Simulation summary

| Compound | Space group | Case | Functional | Remark | Result | experimental value |
|---|---|---|---|---|---|---|
| CrTe2I | C2/m | - | MACE-MPA-0+D3(BJ) (machine-learned potential) | doubtful: it relaxed to a cell whose proportions differ from the given one's by over 8% | lowest zone-center optical phonon frequency (negative if imaginary) 45.83 cm-1 | - |
| Mg-Ti-Au compound Mg2TiAu3 | P4/mmm | (110) surface plane, film thickness 4.5 Å | vdW-DF-C09 | doubtful | WF 3.78 eV | - |
| CuAu-type IrNb | - | Al substitutional on Nb, 25% Al doping | HSE06 | - | average DOS within approximately ±0.4 eV of the Fermi level 0.481 states/eV per atom | - |
| TiSnPt2S8 (titanium tin platinum sulfide) | P2/m | neutral Sn antisite on the S site (site 4 of 4), calculated in a cell of 24 atoms | rVV10 | doubtful | net spin magnetic moment per cell 0.296 μB; largest single-site spin moment (m_max) 0.116 μB | - |
| WZ GaAs | - | - | HSE06 | - | unit-cell edge length a 4.005 Å; c-axis length 6.600 Å | a = 3.989, c = 6.564 Å (powder) |
| Hf5TaFe4 | P4/mmm | (101) surface, 9.2 Å film | HSE06 | - | WF 3.79 eV | - |
| CrB4 (chromium boride) | Pnnm | (001) surface plane, film thickness 8.5 Å | BEEF-vdW | - | net magnetization 0.09 μB/atom | - |
| Al2Mg3GeO8 | Cm | neutral O vacancy (site 6 of 8), calculated in a cell of 28 atoms | RS-DDH | doubtful | calculated widest band gap in the vicinity of the Fermi level 2.871 eV | - |
| CoAl2Si2 (cobalt aluminum silicide) | C2/m | (010) surface plane, film thickness 3.7 Å | r2SCAN | - | WF 4.62 eV | - |
| La3AuS6 (lanthanum gold sulfide) | P-1 | (110) surface plane, film thickness 7.1 Å | HISS+SOC | - | ionization potential (IP) 6.23 eV | - |
| Hf-Mn-Co compound Hf2MnCo3 | P6_3/mmc | - | PBEsol+DMFT | not the ground state | largest screened d-shell local moment in the paramagnetic phase 1.814 μB; highest instantaneous on-site magnetic moment of the d electrons 2.623 μB | - |
| Pt5Se8Te2 | P-3m1 | - | HSE06+D3(BJ) | - | average DOS within approximately ±0.4 eV of the Fermi level 0.218 states/eV per atom | - |